First-principles data

Q: What does vdW-DF-cx give for orthorhombic SrPbPI (No. 25) (on the lattice of BaPbPI) (remark: doubtful: the gap is so narrow that the bands may be crossed or inverted)?
A: The calculated smallest direct gap is 1.015 eV.

Q: What does PBE+U give for orthorhombic AgMnSnO₄ (silver manganese tin oxide) (No. 26)?
A: The magnetic moment is 0.00 μB per atom.

Task: estimate the PBE+U result for orthorhombic KMnAsO₄ (No. 33).
Answer: magnetic moment 0.00 μB per atom

Experimentally, GaAgO2 (α, delafossite, R-3m) has a band gap of 2.38 eV.
Task: estimate the HSE03 result for 2H-GaAgO₂.
Answer: calculated band gap 1.67 eV

Q: What does EAM (force field) give for trigonal W-Mo-Al compound WMoAl₁₀ (No. 149) (-2% biaxial strain in the (10-10) plane)?
A: The energy relative to the unstrained cell is 4.323 meV/atom and the mean in-plane stress, positive in tension is -2.031 GPa.

Q: What does PBEsol give for MoZn7 (Fm-3m)?
A: The density of states within about 0.2 eV of the Fermi level is 0.298 states/eV per atom.

As measured, unstrained CdSe (P63mc) has a volume of 28.05 Å³/atom (diffraction).
Q: What does bond-order (force field) give for wurtzite CdSe (P63mc) (-3% uniaxial strain along [0001])?
A: The volume is 27.3 Å³ per atom.

Task: estimate the PET-MAD-S 1.6+D3(BJ) (machine-learned potential) result for monoclinic HfCl₄ (hafnium tetrachloride) (No. 13) (+2.25% shear strain between [010] and [001]).
Answer: energy relative to the unstrained cell 0.509 meV/atom and shear stress 0.262 GPa

Task: estimate the HSE06@PBE result for trigonal Y₃GaN₄ (yttrium gallium nitride) (No. 156) (at 4 GPa).
Answer: calculated band gap 1.74 eV

Q: What does PBE give for orthorhombic SnGeO₄ (No. 65) (+1.5% shear strain between [100] and [001])?
A: The energy relative to the unstrained cell is 0.992 meV/atom and the shear stress is 1.821 GPa.

Q: What does PBEsol give for orthorhombic NbPSe (No. 71) (+3% uniaxial strain along [010], other dimensions held)?
A: The mean distance to the nearest neighbour is 2.571 Å, the shortest distance from P to its first shell of neighbours is 2.396 Å and the longest distance from P to its first shell of neighbours is 2.585 Å.

Task: estimate the GFN1-xTB (tight binding) result for monoclinic Al₂PAs (No. 8) (+1.6% biaxial strain in the (001) plane, other dimensions held).
Answer: energy relative to the unstrained cell 5.420 meV/atom and mean in-plane stress, positive in tension 2.419 GPa